Calculated properties

| Formula | Symmetry | System | Method | Result | experiment |
|---|---|---|---|---|---|
| SiC | #194 | under 4 GPa | rev-vdW-DF2 | volume 13.2 Å³/atom | SiC (R3m) at ambient pressure: volume 10.33 Å³/atom (diffraction) |
| zincblende GaBi | - | - | r²SCAN | volume 31.9 Å³/atom | - |
| Sr2PtTeO6 | #87 | - | TPSS | calculated smallest direct gap 0.178 eV | - |
| AgCoBiO4 | #148 | - | r²SCAN | net moment 0.00 μB/atom | - |